First-principles data

YScAg4 (C2/m), (010) in-plane biaxial strain of +1.5%, no out-of-plane cell relaxation by r²SCAN → mean nearest-neighbour distance 2.949 Å, shortest center-to-vertex distance in the Y coordination polyhedron 3.059 Å, longest Y–neighbour distance in the first coordination sphere 3.076 Å
GeSiO4 (Cmmm), +1.6% (010) biaxial strain by r²SCAN → strain energy E_s 10.21 meV per atom, avg. in-plane stress (+ = tension) 12.25 GPa
InGa2P3 (Imm2) by B1WC → calculated lowest direct bandgap 2.098 eV
Rb2CaCl4 (I4/mmm) by HSE → calculated energy band gap 6.19 eV
FeCuO (P4/nmm) by LDA+U (remark: not the ground state) → net magnetic moment μ 1.35 Bohr magnetons per atom
NaLiGa2S4 (I-4) by PET-OMAD-S (machine-learned potential) → compression modulus 40 GPa
MgBeSbH (P3m1) by r²SCAN → density 4.176 g cm⁻³, mean nearest-neighbour distance 1.889 Å, lattice constant a 3.942 Å, c-axis lattice parameter 4.611 Å, average distance from the Mg site to its 3 nearest neighbors 2.280 Å
ScGe (Cmcm), +1.6% (001) biaxial strain by r²SCAN → atomic volume 19.5 Å3/atom
CaSrAgGa (F-43m) by MS0 → atomic volume 27.3 Å3/atom
RbAg2AuS2 (C2/m), -1.6% (010) biaxial strain by r²SCAN → low-frequency dielectric constant 7.7
Zr3VC2N2 (R-3m) by r²SCAN (remark: not the ground state; doubtful) → ΔE_f -1.25 eV/atom
CaMgSb (I4/mmm) by HSE (remark: without LO-TO splitting) → highest phonon wavenumber at q = 0 (without LO–TO splitting) 245 1/cm
LiHF (C2/m) by PBEsol+D4 → low-frequency dielectric constant 4.8
CdSnSe2 (C2/m) by HSE → calculated energy band gap 0.00 eV
Sr2H3Br (P-3m1) by PET-OMat-S (machine-learned potential) (remark: without LO-TO splitting) → highest phonon wavenumber at q = 0 (without LO–TO splitting) 970 1/cm
Sr3Sc2O5Se (P4/mmm) by MACE-MPA-0 (machine-learned potential) → ΔE_f -3.08 eV/atom
MgZn5O6 (P-3m1), pressurized to 6 GPa by r²SCAN → atomic volume 9.4 Å3/atom
TaPt3 (P4/mmm) by DFT-LDA → calculated energy band gap 0.00 eV
ZrAuIn (F-43m), -0.75% (111) biaxial strain by PET-OMat-S (machine-learned potential) → strain energy E_s 1.499 meV per atom, avg. in-plane stress (+ = tension) -1.437 GPa
LiBSiS4 (I-4) by r²SCAN → average lattice thermal conductivity at room temperature 11.68 W/m·K, in-plane (⊥ c) lattice thermal conductivity at room temperature 10.78 W/m·K, c-axis κ_lat at room temperature 13.46 W/m·K, isotopically pure lattice thermal conductivity κ_pure at room temperature, averaged over x, y and z 11.82 W/m·K
Pd3Ag3Sn2 (P-6m2) by r²SCAN → ρ(300 K) 16.2 μΩ-cm
loellingite FeAs2 by MACE-MPA-0 (machine-learned potential) → atomic volume 14.9 Å3/atom; vs experiment: volume = 15.24 Å³/atom (diffraction)
Ba2P (I41/amd), lattice fixed to that of Sr2P by HSE → near-Fermi-level density of states (DOS, window half-width ≈ 0.2 eV) 0.505 states/eV per atom
B2PSb (R3m), +2% uniaxial deformation along [11-20] by r²SCAN → strain energy E_s 4.776 meV per atom, uniaxial stress (tension positive) 5.063 GPa